PBEsol run on AgVOSe in Pmm2, no. 25 finished: atomic volume = 18 Å^3/atom
r2SCAN+D3(BJ)-ATM run on ZrPtS₄ in P2/c, no. 13 (remark: doubtful: it includes the strain energy of another functional's geometry) finished: ΔEf = -1.1 eV per atom
PET-OMat-S (machine-learned potential) run on AlBNAs in R3m, no. 160, -0.75% biaxial strain in the (10-10) plane (remark: without LO-TO splitting) finished: top zone-centre optical mode = 837 cm^-1
AM05 run on Cs₂YAgF₆ in Fm3̄m, no. 225 finished: effective mass of electrons = 0.56 m_0
GFN1-xTB (tight binding) run on WNb₃Se₇Te in P3m1, no. 156, +1.5% biaxial strain in the (0001) plane finished: atomic volume = 18 Å^3/atom
PBEsol run on NiCu3 in R-3m, +2% biaxial strain in the (0001) plane, other dimensions held finished: calculated band-gap energy = 0.0 eV [observed: unstrained Cu0.75Ni0.25 (alloy, Fm-3m): band gap 0 eV (metallic, no gap)]
PBEsol run on InGa₂Al₃P₆ in Cm, no. 8 finished: calculated band-gap energy = 1.5 eV
PBEsol run on ScPb2NbO6 in P4/mmm (remark: doubtful) finished: orientationally averaged effective hole mass (harmonic average) = 0.457 m_0
PBEsol run on Ba2SrHf3O9 in P-3m1 finished: atomic volume = 14 Å^3/atom
PBEsol run on Fe₃Zn in Fm3̄m, no. 225, at 5 GPa finished: atomic volume = 11 Å^3/atom
PBE+D3(BJ) run on CdCl₂ (cadmium chloride) in R3̄m, no. 166, +1% biaxial strain in the (0001) plane finished: atomic volume = 25 Å^3/atom [observed: unstrained CdCl2 (R-3m): volume 24.94 Å³/atom (diffraction)]
PET-MAD-S 1.6+D3(BJ) (machine-learned potential) run on kyanite (Al₂SiO₅) in P1̄, no. 2 finished: atomic volume = 9 Å^3/atom [observed: volume 9.13 Å³/atom (diffraction)]
PBE run on W₄PCl in P4mm, no. 99 finished: calculated band-gap energy = 0.0 eV
HSE06 run on Y₂CH₂ in I4̄m2, no. 119 finished: calculated band-gap energy = 1.0 eV
r²SCAN run on Co (cobalt) in I4̄3m, no. 217 finished: magnetization M = 1.8 μ_B/atom [observed: Co (P63/mmc): saturation moment per atom 1.716 μB]
rev-vdW-DF2 run on Ge₂InGaS₅ in P3m1, no. 156 finished: calculated density = 4.438 g/cm3, mean nearest-neighbor separation = 2.571 Å, a = 3.749 Å, cell parameter along the c axis = 15.07 Å, average distance from the S site to its first coordination shell = 2.647 Å
TASK run on antiperovskite Na₃OCl, +2% biaxial strain in the (111) plane, other dimensions held finished: effective mass of electrons = 0.46 m_0
LDA run on Sn₃Se₂O₄ in C2, no. 5 finished: orientationally averaged effective hole mass (harmonic average) = 2.109 m_0
PBE run on WTi3Si3Ge in Pm, +2.4% biaxial strain in the (001) plane finished: atomic volume = 16 Å^3/atom
PBE+D3(BJ) run on GaAlAs2 in P3m1, -0.8% biaxial strain in the (0001) plane finished: strain energy Es = 1.608 meV per atom, mean biaxial stress (tension positive) = -1.353 GPa
PBE run on GeSi₃O₈ in P2/m, no. 10, +2% biaxial strain in the (001) plane finished: longest Si bond length in the first coordination shell = 1.838 Å, strain perpendicular to the (001) plane = -1.767 %
PBEsol run on Y₂Hf₂O₅Se₂ in I4/mmm, no. 139, at 4 GPa (remark: doubtful) finished: cell parameter along the c axis = 23.82 Å
PBE run on MgCd₃Te₄ in P3m1, no. 156 finished: a = 4.647 Å, cell parameter along the c axis = 15.20 Å, calculated density = 5.096 g/cm3, mean nearest-neighbor separation = 2.842 Å, minimum distance from Cd to its nearest neighbors = 2.851 Å, longest Cd bond length in the first coordination shell = 2.861 Å
PBE run on SnGeSeTe in P4mm (remark: doubtful: the gap is so narrow that the bands may be inverted) finished: effective mass of electrons = 0.22 m_0
CHGNet 0.3.0 (machine-learned potential) run on RhSn in P6₃/mmc, no. 194, on the lattice of PtSn (remark: doubtful: it relaxed to a cell whose proportions differ from the given one's by over 8%; without LO-TO splitting) finished: top zone-centre optical mode = 120 cm^-1
rev-vdW-DF2 run on SnSSe in P3m1, no. 156, P3m1 order with 40% unlike pairs finished: atomic volume = 25 Å^3/atom
vdW-DF run on Al₂O₃ (aluminum oxide) in R3m, no. 160 finished: atomic volume = 10 Å^3/atom [observed: Al2O3 (R-3c): volume 8.50 Å³/atom (diffraction)]
PET-OMAD-S+D3(BJ) (machine-learned potential) run on Al₃Ga₃As₄Bi₂ in Cm, no. 8 finished: atomic volume = 25 Å^3/atom
PBEsol run on Cu₂CdSnO₄ in C2/m, no. 12, -2% biaxial strain in the (001) plane finished: a = 11.57 Å, lattice parameter b = 3.177 Å, cell parameter along the c axis = 5.965 Å, calculated density = 6.454 g/cm3, mean nearest-neighbor separation = 1.905 Å, minimum distance from Cu to its nearest neighbors = 1.823 Å
PET-MAD-S 1.6 (machine-learned potential) run on AgCuPdBi in F4̄3m, no. 216 finished: min. optical phonon freq. at Γ (imag. as negative) = 68.54 cm^-1
SevenNet-l3i5 (machine-learned potential) run on SiPd in P6₃/mmc, no. 194 finished: atomic volume = 16 Å^3/atom [observed: SiPd (Pnma): volume 14.65 Å³/atom (diffraction)]
r²SCAN run on TiNbAlC in P3̄m1, no. 164, P-3m1 order with 17% unlike pairs finished: calculated density = 5.260 g/cm3, mean nearest-neighbor separation = 2.322 Å, a = 3.073 Å, cell parameter along the c axis = 27.75 Å